[HSE06] iron iridium cobalt silicide Fe4IrCoSi2 (P-4m2): net moment = 1.54 μB/atom
[PBEsol] beta-bismuth trioxide, under uniaxial strain of +1% in the [110] direction: volume = 16.9 Å³/atom; vs experiment: unstrained Bi2O3 (P-421c): volume 16.88 Å³/atom (diffraction)